Calculated properties

W4S7Te (Cm, #8), free-standing 2D crystal, 2-layer / HSE06@PBE (remark: doubtful) / electron affinity (EA): 4.25 eV
TiZrPb2O6 (I4mm, #107), neutral missing O atom (v(O)) (next to 1 Ti), relative to the pure elements, supercell of 30 atoms / LDA (remark: doubtful: it includes the strain energy of another functional's geometry) / E_form: 5.60 eV
CsKAgGaF6 (F-43m), Ba substituting for Cs, 1 in 4 / rev-vdW-DF2 (remark: doubtful: the k-mesh, or the interpolation on it, may be too coarse) / total spin moment ms of the cell: 0.407 Bohr magnetons / maximum spin magnetic moment on a single atom: 0.023 Bohr magnetons
SbAs3 (R3m, #160) / AM05 / volume per atom: 24.0 Å³/atom
Ca3AsCl3 (Pm-3m), neutral Cl vacancy, 28-atom cell / AM05 / total spin moment ms of the cell: 0.999 Bohr magnetons / maximum spin magnetic moment on a single atom: 0.065 Bohr magnetons
rutile GeO2 (P42/mnm), (001) surface, 7.2 Å film / SevenNet-0+D3(BJ) (machine-learned potential) / specific surface energy: 2.27 J/m²
(100) Bi2Se3 surface (Pnma, #62), 11.7-Å-thick slab / r²SCAN+rVV10 / IP: 5.48 eV
Mg2SiO4 (Fd-3m, #227), neutral missing Mg atom (v(Mg)), 28-site supercell / mBJ / total spin moment ms of the cell: 2 Bohr magnetons / maximum spin magnetic moment on a single atom: 0.375 Bohr magnetons
zircon-type LuPO4 (I41/amd), Ti substituting for Lu, 1 in 6 / MACE-MPA-0 (machine-learned potential) / ΔE_sub: 3.62 eV
TiZrSr2O6 (I4/m, #87) / r²SCAN+D3(BJ)-ATM / static relative permittivity: 67.1
Ti3NbO8 (Cmmm, #65), neutral missing O atom (v(O)) (site 3 of 3), 24-site supercell / BLYP / DOS near EF (about ±0.4 eV): 0.466 states/eV per atom
TiHfPb2O6 (P4mm, #99) / HSE06 / calculated band-gap energy: 3.55 eV
Sn3Ge6Se4S2Te3 (Cm) / LDA (remark: doubtful: it includes the strain energy of another functional's geometry) / E_mix (ref. SnGe2Se2Te and SnGe2S2Te, both P3m1): 2.713 meV/atom
wulfenite (PbMoO4) (I41/a), neutral O vacancy, 24-atom cell / r²SCAN / average nearest-neighbor outward relaxation at the defect site: 0.174 angstrom / largest host-atom relaxation distance: 0.732 angstrom
SnPtS2Se2 (P3m1), Al substituting for Sn, 1 in 4 / r²SCAN+D3(BJ) (remark: doubtful) / total spin moment ms of the cell: 0.225 Bohr magnetons / maximum spin magnetic moment on a single atom: 0.019 Bohr magnetons
TiO2 (Pnma, #62), substitutional Nb on the Ti site (Nb(Ti)), site fraction 1/8 / PBE (remark: doubtful: it includes the strain energy of another functional's geometry) / ΔE_sub: 1.78 eV
ZrHfO4 (P21/m, #11), substitutional N on the O site (N(O)) (site 4 of 4), 12.5% N substitution / PBEsol / total spin moment ms of the cell: 1 Bohr magnetons / maximum spin magnetic moment on a single atom: 0.413 Bohr magnetons
CaZnF4 (Cmmm), (010) surface, 3.5 Å film / PBEsol / calculated band-gap energy: 3.65 eV
(110) zincblende GaAs surface (F-43m, #216), 6.1-Å-thick slab / r²SCAN / IP: 5.29 eV [measured: ionisation energy 5.48 eV (single crystal, (110) face, 1x1 surface)]
4H-SiC / PBE0@PBE / calculated band-gap energy: 3.84 eV [measured: band gap 3.2 eV (4H, scanning tunnelling spectroscopy)]
Mo2GaC MAX phase (P63/mmc), neutral O interstitial, 32-atom cell / PBE / DOS near EF (about ±0.4 eV): 0.545 states/eV per atom
(11-20) PtAs surface (P63/mmc, #194), 3.9-Å-thick slab / r²SCAN+rVV10 (remark: doubtful: it includes the strain energy of another functional's geometry) / specific surface energy: 0.46 J/m²
(10-10) wurtzite GaN surface (P63mc, #186), 5.6-Å-thick slab / HSE06@PBE / IP: 6.58 eV [measured: GaN (P63mc): ionisation energy 7.5 eV (p-type; sum of electron affinity and band gap)]
(100) PtTiSi2 surface (Pmn21, #31), 7.1-Å-thick slab / PBE / nearest-neighbor distance averaged over all atoms: 2.428 angstrom / distance between the top and bottom atomic planes of the slab: 5.621 angstrom / shortest interatomic distance: 2.373 angstrom
SnPbS2 (P21/m, #11), free-standing 2D crystal, 2-layer / LDA (VWN) / calculated smallest valence-to-conduction band gap at the same k-point: 1.259 eV
BiIn2SbTe6 (Cm) / rev-vdW-DF2 (remark: doubtful: it includes the strain energy of another functional's geometry) / heat of formation: -0.19 eV per atom
TaW2N3 (P-6m2), neutral N vacancy (next to 6 W), 24-atom cell, from the pure elements / PBE / E_form: -0.49 eV
Sr3ZrTi2O9 (Cmmm) / r²SCAN / lattice parameter along the a axis: 5.636 angstrom / lattice constant b: 16.91 angstrom / cell length c: 4.016 angstrom / D_calc: 5.151 g/cm^3 / nearest-neighbor distance averaged over all atoms: 2.113 angstrom / mean Ti–neighbor distance (6 nearest neighbors): 1.971 angstrom
BiPtHf (I4mm, #107) / PBE / heat of formation: -0.50 eV per atom
Ga4P2NAs (Pm, #6) / GFN1-xTB (tight binding) / volume per atom: 20.2 Å³/atom
In (I4/mmm) / rev-vdW-DF2 / DOS near EF (about ±0.2 eV): 0.457 states/eV per atom / average Fermi velocity: 14.39 10⁵ m/s
MoW2Ta2 (Fmm2, #42) / EAM (force field) (remark: without LO-TO splitting) / highest phonon wavenumber at q = 0 (without LO–TO splitting): 238 cm-1